Simulation summary

## Sr3Zr2O7 (I4/mmm)
r²SCAN+rVV10 results
theoretical energy gap: 3.8 eV

## NaBaAlH6 (F-43m)
GW (G0W0 from r²SCAN) results
theoretical energy gap: 5.1 eV

## ordered Ba1.5Ca0.5PBr (Cm)
evGW0 results
theoretical energy gap: 2.6 eV

## Sn2AsS (R-3m)
DFT-r2SCAN results
theoretical energy gap: 0.0 eV

## ordered In0.5Ga0.5N (Pna2_1)
DD-RSH-CAM with spin-orbit coupling results
theoretical energy gap: 1.9 eV
observed: In0.5Ga0.5N (alloy, wurtzite, P63mc): band gap = 1.75 eV (film, 295 K, optical absorption)

## Al2TeO6 (P312)
r²SCAN+rVV10 results
theoretical energy gap: 3.3 eV

## TlAlTe2 (I4/mcm)
r²SCAN+rVV10 results
theoretical energy gap: 0.9 eV

## Li2GeF6 (P4_2/mnm)
DD-r²SCANH with spin-orbit coupling results
theoretical energy gap: 13.0 eV

## Sr2Ga2S (R-3m)
DFT-r2SCAN results
theoretical energy gap: 0.0 eV

## CsCaLu(CN2)F4 (Pnma)
DFT-r2SCAN results
theoretical energy gap: 4.5 eV

## K4MgAs2 (R-3m)
DFT-HSE06 results
theoretical energy gap: 1.0 eV

## forsterite (Mg2SiO4) (Pnma)
DFT-r2SCAN results
theoretical energy gap: 5.7 eV
observed: band gap = 8.7 eV (forsterite, 300 K, normal-incidence specular reflectance)

## WSi2P4 (R3m)
DFT-HSE06 results
theoretical energy gap: 0.8 eV

## rock-salt ScN (Fm-3m)
DFT-HSE06 results
theoretical energy gap: 0.9 eV
observed: band gap = 0.9 eV

## ZnBe2(BO3)2 (P-1)
DFT-HSE06 results
theoretical energy gap: 7.0 eV

## Cu3P (Pm-3m)
DFT-HSE06 results
theoretical energy gap: 1.3 eV